Calculated properties

PdNiSi₄ [#166], 2.5 GPa
functional: GGA-PBEsol
average DOS within approximately ±0.2 eV of the Fermi level: 0.336 states/eV per atom

MnRuCo2Pb2 [P-3m1], -0.75% uniaxial strain along [1-100]
functional: GGA-PBE
average DOS within approximately ±0.2 eV of the Fermi level: 0.578 states/eV per atom
spin polarization near EF: 16.44 %
maximum atom-resolved spin moment: 3.449 Bohr magnetons
energy relative to the unstrained structure: 0.371 meV/atom
uniaxial stress σ (positive in tension): -0.933 GPa

SnSeTe, two-dimensional structure
functional: GGA-PBEsol
average DOS within approximately ±0.2 eV of the Fermi level: 0.655 states/eV per atom

KScPb₂O₆ [#38], 10 GPa
functional: GGA-PBE
average DOS within approximately ±0.2 eV of the Fermi level: 0.027 states/eV per atom

ordered Zr₀.₅Ti₀.₅Si [#31], 5 GPa
functional: GGA-PBE
average DOS within approximately ±0.2 eV of the Fermi level: 0.298 states/eV per atom

CuNi [#123]
functional: GGA-PBEsol
average DOS within approximately ±0.2 eV of the Fermi level: 0.965 states/eV per atom
spin polarization near EF: -58.97 %
maximum atom-resolved spin moment: 0.540 Bohr magnetons

Na2Au [I4/mcm]
functional: GGA-PBEsol
remark: doubtful
average DOS within approximately ±0.2 eV of the Fermi level: 0.323 states/eV per atom

KYIn₂Bi₂ [#25], 3 GPa
functional: DFT-LDA
average DOS within approximately ±0.2 eV of the Fermi level: 0.398 states/eV per atom

B2 cobalt aluminide
functional: PW91
average DOS within approximately ±0.2 eV of the Fermi level: 0.409 states/eV per atom

WBiBr [#187]
functional: GGA-PBE
average DOS within approximately ±0.2 eV of the Fermi level: 0.837 states/eV per atom

ordered VS₁.₅Te₀.₅ [#156]
functional: r2SCAN+rVV10
average DOS within approximately ±0.2 eV of the Fermi level: 0.328 states/eV per atom
spin polarization near EF: -73.33 %
maximum atom-resolved spin moment: 0.980 Bohr magnetons

CuNi₃Sn₂Bi [#8], +2% [001] uniaxial strain
functional: GGA-PBE
average DOS within approximately ±0.2 eV of the Fermi level: 0.585 states/eV per atom
energy relative to the unstrained structure: 1.128 meV/atom
uniaxial stress σ (positive in tension): 0.954 GPa

Ti₄C₃N [#166], under biaxial strain of -2% in the (0001) plane
functional: GGA-PBE
average DOS within approximately ±0.2 eV of the Fermi level: 0.227 states/eV per atom
energy relative to the unstrained structure: 15.27 meV/atom
avg. in-plane stress (+ = tension): -12.32 GPa

TaMoSe₃Te [#156]
functional: DFT-LDA
average DOS within approximately ±0.2 eV of the Fermi level: 0.453 states/eV per atom

PbSiN₂ [#187]
functional: optB88-vdW
average DOS within approximately ±0.2 eV of the Fermi level: 0.586 states/eV per atom
average Fermi velocity: 4.494 10⁵ m/s

Mg₂Cu₃O₅ [#44]
functional: GGA-PBEsol
average DOS within approximately ±0.2 eV of the Fermi level: 0.766 states/eV per atom

MnP-type nickel germanide
functional: DFT-LDA
average DOS within approximately ±0.2 eV of the Fermi level: 0.265 states/eV per atom

BiFeO₃ (bismuth ferrite) [#161], under biaxial strain of +2% in the (101̄0) plane
functional: DFT-LDA
average DOS within approximately ±0.2 eV of the Fermi level: 0.659 states/eV per atom
spin polarization near EF: -64.66 %
maximum atom-resolved spin moment: 2.200 Bohr magnetons
energy relative to the unstrained structure: 4.941 meV/atom
avg. in-plane stress (+ = tension): 3.546 GPa
lab value: unstrained BiFeO3 (perovskite, R3c): ordered moment 3.7 μB (for Fe, neutron diffraction)

VNbO4 [I-4m2]
functional: optB88-vdW
average DOS within approximately ±0.2 eV of the Fermi level: 0.553 states/eV per atom
spin polarization near EF: 89.25 %
maximum atom-resolved spin moment: 1.652 Bohr magnetons

LiB (lithium monoboride) [#194], applied [0001]–[11̄00] shear of +4.5%
functional: GGA-PBE
average DOS within approximately ±0.2 eV of the Fermi level: 0.142 states/eV per atom
energy relative to the unstrained structure: 0.485 meV/atom
shear stress: 0.301 GPa

Ni2Cu3 [C2/m], -0.75% biaxial strain in the (100) plane
functional: GGA-PBEsol
remark: doubtful
average DOS within approximately ±0.2 eV of the Fermi level: 0.713 states/eV per atom

WMoSi4 [P4/mmm], +2% uniaxial strain along [110]
functional: r²SCAN
average DOS within approximately ±0.2 eV of the Fermi level: 0.073 states/eV per atom

Ti₂GaSeS₂ [#5]
functional: r²SCAN
average DOS within approximately ±0.2 eV of the Fermi level: 0.597 states/eV per atom

CuCo7 [P4/mmm]
functional: WC
average DOS within approximately ±0.2 eV of the Fermi level: 1.118 states/eV per atom
spin polarization near EF: -72.93 %
maximum atom-resolved spin moment: 1.702 Bohr magnetons

NbSi3C2Ge2 [Amm2]
functional: GGA-PBEsol
average DOS within approximately ±0.2 eV of the Fermi level: 0.331 states/eV per atom

Pb₂HgSeTe₂ [#164]
functional: GGA-PBEsol
remark: doubtful
average DOS within approximately ±0.2 eV of the Fermi level: 0.105 states/eV per atom

NbWSe₄ [#65]
functional: rSCAN
average DOS within approximately ±0.2 eV of the Fermi level: 0.660 states/eV per atom

TiSi2 [Fm-3m]
functional: GGA-PBEsol
average DOS within approximately ±0.2 eV of the Fermi level: 1.080 states/eV per atom
average Fermi velocity: 3.392 10⁵ m/s
spin polarization near EF: 9.49 %
maximum atom-resolved spin moment: 0.143 Bohr magnetons

Li₂NaGa₂ [#139], lattice fixed to that of Li₂SrGa₂
functional: GGA-PBEsol
average DOS within approximately ±0.2 eV of the Fermi level: 0.432 states/eV per atom

perovskite MgCNi₃, 12 GPa
functional: GGA-PBE
average DOS within approximately ±0.2 eV of the Fermi level: 0.850 states/eV per atom
free-carrier plasma energy averaged over all directions: 3.441 eV
direction-averaged ρλ: 10.81 10⁻¹⁶ Ω m²
lab value: MgCNi3 (Pm-3m) at ambient pressure: plasma energy 2.11 eV (polycrystal, 300 K, Drude-Lorentz fit to infrared conductivity)

La2NiO4 [I4/mmm]
functional: GGA-PBEsol
average DOS within approximately ±0.2 eV of the Fermi level: 0.449 states/eV per atom
spin polarization near EF: -71.32 %
maximum atom-resolved spin moment: 0.689 Bohr magnetons
lab value: La2NiO4 (P42/ncm): ordered moment 1.7 μB (for Ni, roughly)

TaCr₃VN₅ [#8], +3.6% [010] uniaxial strain
functional: SCAN
average DOS within approximately ±0.2 eV of the Fermi level: 0.746 states/eV per atom
energy relative to the unstrained structure: 18.39 meV/atom
uniaxial stress σ (positive in tension): 18.41 GPa